Formula, Space group, Case, Functional, Calculated band gap [eV], measured
RbNbSe3, Cmc21, -, HSE, 0.00, -
SrZrPd2, P4/mmm, -1.5% biaxial strain in the (001) plane, rSCAN, 0.00, -
GaSiTi, Cmcm, at 9 gigapascals, HSE, 0.00, -
AlIn2P3, Imm2, -, HSE, 2.14, -
CdK4P2, R-3m, -, DD-RSH-CAM, 2.01, -
ilmenite-type MgGeO3, R-3, -, HISS, 7.17, "MgGeO3 (Pbca): optical gap 5.68 eV (polycrystal, 295 K, diffuse reflectance)"
Ag3La4Zn, P4/mmm, at 2 gigapascals, vdW-DF3-opt2, 0.00, -
Br3La, Cmcm, -, DFT-LDA, 2.65, Br3La (P63/m): band gap 5.9 eV
B1 SSr, -, -, WC, 2.38, "band gap 4.32 eV (an indirect gap, at an unstated temperature)"
S2Sn, R-3m, -, rVV10, 0.72, "S2Sn (P-3m1): band gap 2.2 eV (298 K, direct)"
IrSc2Zn, Fm-3m, -, HSE, 0.00, -
F6PdZn, R-3, -, evGW0@r2SCAN, 5.20, -
Hg3Te7Zn4, I-4m2, -, TASK, 1.06, -
Pb7SnTe8, Fm-3m, -, GW (G₀W₀@r2SCAN), 0.70, -
NiSn, P63/mmc, -1.5% [0001] uniaxial strain, LDA (VWN), 0.00, -
Al3Ca3CuGe2, P-62m, -, HSE, 0.00, -
Y2IrNi3, R-3m, -, HSE, 0.00, -
KAgO2, Pmmm, -, r²SCAN, 0.95, -
ordered In0.75Ga0.25Se0.75S0.25, Cm, at 6 gigapascals, HSE06+D3(BJ), 1.46, -
AuRh5, P4/mmm, -, HSE, 0.00, -
NbO7Sr2Ta, Cm, -, r²SCAN, 4.71, -
ordered Sn0.25Si0.75, P3m1, at 4 gigapascals, GGA-PBEsol, 0.00, -
La2AuAg3, Pmm2, -, HSE03, 0.00, -
Be3HgS3Se, R3m, "[11-20] axis strained by +2%, remaining dimensions unchanged", HSE, 2.25, -